We ran r²SCAN+U on Rb2PaTaO6 (Fm-3m) and found that its total magnetic moment per atom is 0.00 μB per atom.
We ran r²SCAN+rVV10 on BiTeI (#156) and found that its D_calc is 6.68 g cm⁻³, its energy relative to competing phases is -31 meV/atom and its atomization energy per atom is 2.58 eV atom⁻¹. In experiments on it, the density is 6.91 g/cm³ (experimental density).
We ran HSE on Ba2MgSb2 (#72) and found that its calculated bandgap energy is 1.17 eV.
When EuNi4B4 (#86) is calculated with GGA-PBE, the D_calc is 7.35 g cm⁻³, the energy relative to competing phases is 51 meV/atom, the atomization energy per atom is 5.46 eV atom⁻¹ and the N(E_F) is 0.57 per eV per atom.
We ran HSEsol on Al2Se3 (#9) and found that its calculated smallest direct gap is 2.97 eV and its D_calc is 3.96 g cm⁻³. In the lab, Al2Se3 (defect wurtzite, P63mc) shows a band gap of 3.1 eV (300 K). In the lab, Al2Se3 (α) shows a density of 3.91 g/cm³.
We ran r²SCAN on La3NiO6 (#10) and found that its D_calc is 6.39 g cm⁻³, its energy relative to competing phases is 56 meV/atom and its atomization energy per atom is 6.38 eV atom⁻¹.
We ran r²SCAN+rVV10 on La4O4Te3I4 (#3) and found that its bulk modulus B_0 is 21 GPa.
When La2MnAlO6 (#87) is calculated with GGA-PBE, the calculated bandgap energy is 0.85 eV.
We ran HSE on CaY2Te4 (#164) and found that its calculated bandgap energy is 1.78 eV.
We ran HSE on Ca6Ti6GeF40 (#12) and found that its E_f is -3.68 eV atom⁻¹.
When CsBe2H3Cl2 (#150) is calculated with r²SCAN+rVV10, the E_f is -0.92 eV atom⁻¹.
We ran r²SCAN+D4 on PCl3·H2O (#4) and found that its total magnetic moment per atom is 0.00 μB per atom.
When pyrochlore Lu2V2O7 is calculated with PBE0, the largest atomic magnetic moment is 0.82 μ_B, the μ_0M_s is 0.19 T and the energy advantage of parallel spin alignment over the best alternative arrangement is 4 meV per magnetic atom. Experimentally, it has an ordered moment of 0.95 μB (powder, for V, 5 K, SQUID saturation moment per V) and a net moment of 0.176 μB/atom (at 5 K, by magnetisation measurements, on a polycrystal).
When UPd2Al3 (P6/mmm) is calculated with GGA-PBE, the largest atomic magnetic moment is 2.16 μ_B, the μ_0M_s is 0.00 T, the magnitude of the spin polarization at the Fermi level is 0.0 % and the energy advantage of parallel spin alignment over the best alternative arrangement is -51 meV per magnetic atom. Measurements on it find an ordered moment of 0.85 μB (hexagonal, for U).
We ran HSE on CsAgRe2O8 (#164) and found that its E_f is -1.57 eV atom⁻¹.
When CeRhCu (#62) is calculated with GGA-PBEsol, the Hubbard-I f-to-conduction-band excitation energy is 0.9 eV.
We ran r²SCAN on BaCoO2 (#152) and found that its D_calc is 5.73 g cm⁻³, its energy relative to competing phases is 13 meV/atom and its atomization energy per atom is 5.12 eV atom⁻¹.
When Be2Al2O5 (#12) is calculated with HSE, the E_f is -2.78 eV atom⁻¹.
We ran r²SCAN on EuBe3Al2O7 (#1) and found that its atomic volume is 9.2 Å3/atom.
We ran r²SCAN+rVV10 on Ag2AsS2 (C2/m) and found that its total magnetic moment per atom is 0.00 μB per atom.
We ran r²SCAN on ScMnCo4Al2 (#141) and found that its largest atomic magnetic moment is 3.17 μ_B, its μ_0M_s is 0.00 T, its magnitude of the spin polarization at the Fermi level is 0.0 % and its energy advantage of parallel spin alignment over the best alternative arrangement is -9 meV per magnetic atom.
When CrBSe3 (#176) is calculated with GGA-PBE, the total magnetic moment per atom is 0.00 μB per atom.
When ZrPO4 (#141) is calculated with r²SCAN, the total magnetic moment per atom is 0.00 μB per atom.
When HgSe (#79) is calculated with HSE, the calculated bandgap energy is 2.49 eV. As measured, HgSe (F-43m) has a band gap of 0.0 eV (zero-gap material).
We ran r²SCAN on IrBrF5 (#2) and found that its atomic volume is 17.6 Å3/atom.
We ran GGA-PBE on ZrNi3 (#194) and found that its D_calc is 8.42 g cm⁻³, its energy relative to competing phases is -34 meV/atom, its atomization energy per atom is 5.60 eV atom⁻¹ and its N(E_F) is 0.20 per eV per atom.
When Ni2FeAl (#225) is calculated with r²SCAN, the atomic volume is 11.6 Å3/atom.
We ran r²SCAN+rVV10 on Li5PS (#123) and found that its atomic volume is 14.0 Å3/atom.
We ran r²SCAN+U on NiVO4 (C2/c) (element: Li) and found that its calculated band gap after filling with lithium is 3.18 eV.
We ran r²SCAN+D4 on CuBr (#63) and found that its total magnetic moment per atom is 0.00 μB per atom.
We ran DD-RSH-CAM with spin-orbit coupling on RbInSe2 (#140) and found that its calculated bandgap energy is 3.20 eV.
When K3CoO2(O2) (#47) is calculated with r²SCAN+U (remark: the magnetic order is undecided), the total magnetic moment per atom is 0.50 μB per atom.